First-principles data

PbV6S8 (space group P1) was studied in r2SCAN meta-GGA, where its net magnetic moment μ equals 0.0 μB per atom. Ga2Ni4CsSe2 (space group P4/mmm) (spin polarisation off) was studied in DFT (PBE), where its ΔE_f equals -0.4 eV atom⁻¹. Within HSE06 hybrid DFT, ordered Cs0.5Rb0.5S (space group Pmmn) is found to have a computed direct band gap of 2.96 eV. Within r2SCAN+rVV10, AlPtBa (space group P4/nmm) is found to have an incompressibility of 22 GPa, a G-modulus of 13 GPa and an E-modulus of 32 GPa. Within r2SCAN+U, LaCoO3 (space group C2/c) is found to have a volume per atom of 12 Å3/atom. Measurements on it find a volume of 11.11 Å³/atom (diffraction). Within r2SCAN meta-GGA, SnCaSr3O6 (space group R-3c) is found to have a ρ of 5.23 g/cm^3, a signed distance to the hull of all other phases (positive above) of -1 meV per atom and an E_coh per atom of 5.33 eV atom⁻¹. Within r2SCAN meta-GGA, LaCaSi2 (space group Amm2) is found to have a volume per atom of 25 Å3/atom. Within r2SCAN+rVV10, trilithium borate (space group P63/m) is found to have a ρ of 2.25 g/cm^3, a signed distance to the hull of all other phases (positive above) of 66 meV per atom and an E_coh per atom of 5.19 eV atom⁻¹. Within RPBE harmonic vibrations, Pd(111) at −2% strain, 200 °C is found to have a CO–metal stretching vibration frequency in the atop geometry of 441 cm^-1. NiSbAs (space group Pca21) was studied in r2SCAN meta-GGA, where its ρ equals 7.79 g/cm^3, its E_coh per atom equals 3.55 eV atom⁻¹ and its total DOS at the Fermi energy equals 0.26 per eV per atom. PaKO3 (space group Pm-3m) was studied in r2SCAN meta-GGA, where its ΔE_f equals -3.4 eV atom⁻¹. Within HSE06 hybrid DFT, Re4Li4O7SeF16 (space group P1) is found to have a computed E_g^SOC of 2.19 eV. Within our DFT code (PBEsol), HfO2: monoclinic HfO2 with 1 O and 3 H added, in charge state −1, structure 9beda6 is found to have an E − E_initial of -1.65 eV. Ac3La (space group Pm-3m) was studied in DFT (PBE), where its ΔE_f equals 0.0 eV atom⁻¹. Within VASP (PBEsol with hybrid band edges), 10^15 cm⁻³ Na-doped Cu2O from growth at 1100 °C and anion share 0.4 is found to have an acceptor ionization energy of 0.145 eV. the SnMgI4(100) surface (space group P2/c) was studied in r2SCAN+rVV10, where its electron affinity (semilocal DFT) equals 3.25 eV and its E_vac − E_VBM (semilocal DFT) equals 5.76 eV. Within r2SCAN+rVV10, rosiaite-type strontium metaantimonate is found to have a net magnetic moment μ of 0.0 μB per atom. Within r2SCAN+rVV10, ThZr3Sb (space group Cmcm) is found to have a volume per atom of 26 Å3/atom. In2O3: In2O3 with 3 O and 1 H added, in charge state −1, structure b9f852 was studied in our DFT code (PBEsol), where its E − E_initial equals -0.46 eV. Within DFT (PBE), the (001) surface of BaRu2P2 (space group I4/mmm) (another cut) is found to have a γ_surf of 0.9 J m⁻². Ir2CsAs2 (space group I4/mmm) was studied in r2SCAN meta-GGA, where its net magnetic moment μ equals 0.0 μB per atom. Co2CaSi2 (space group I4/mmm) was studied in r2SCAN meta-GGA, where its ΔE_f equals -0.5 eV atom⁻¹. corrosive sublimate (space group P-3m1) was studied in rev-vdW-DF2, where its volume per atom equals 26 Å3/atom. When HgCl2 (Pnma) is measured, the volume is 27.37 Å³/atom (diffraction). K2NaAlO3 (space group C2/m) was studied in an estimate of Eu²⁺'s light (r2SCAN+U ΔSCF and a learned potential's force constants, scaled to measurement), where its estimated Eu²⁺ 5d–4f emission energy equals 1.06 eV.